[vdW-DF3-opt1] Si3Sn (Pm-3m): volume = 18.5 Å³/atom
[HSE06] InGaAl2N3As (Pm): volume = 14.3 Å³/atom
[r2SCAN] Ta4GaC2As (P-6m2): volume = 14.2 Å³/atom
[BEEF-vdW] RbScF2Br2 (P4/mmm): volume = 26.7 Å³/atom
[HSE06+D3(BJ)] As5P3 (P3m1), +1% uniaxial deformation along [11-20]: volume = 21.0 Å³/atom
[SG4] cubic perovskite SrSiO3, under 15 GPa: volume = 9.2 Å³/atom; vs measured: SrSiO3 (C2/c) at ambient pressure: volume 14.87 Å³/atom (293 K, diffraction)
[AM05] zinc-blende InN: volume = 15.6 Å³/atom; vs measured: InN (P63mc): volume 15.39 Å³/atom (diffraction)
[r2SCAN+rVV10] TaNiAl (Imma): volume = 13.7 Å³/atom
[PET-OMat-S (machine-learned potential)] Mg4ZnO5 (Immm), biaxially strained by -3% in the (010) plane: volume = 9.4 Å³/atom
[r2SCAN] Cs2BaZn2Se3S (Cm): volume = 32.9 Å³/atom
[LDA] orthorhombic OsB2 (Pmmn), under 3 GPa: volume = 8.9 Å³/atom; vs measured: OsB2 (Pmmn) at ambient pressure: volume 9.14 Å³/atom (diffraction)
[PET-OMAD-S (machine-learned potential)] Pt2Mo-type VNi2 (Immm): volume = 11.0 Å³/atom; vs measured: volume 11.57 Å³/atom (diffraction)
[MS1] Hf3TaNb2Au2 (I4mm): volume = 18.6 Å³/atom
[MACE-MPA-0 (machine-learned potential)] CsRbAl2S4 (C2), -2% uniaxial deformation along [010]: volume = 30.7 Å³/atom
[HSE06] Si5C (P3m1), under 6 GPa: volume = 15.9 Å³/atom
[r2SCAN] In3B3As2Sb4 (P3m1): volume = 23.5 Å³/atom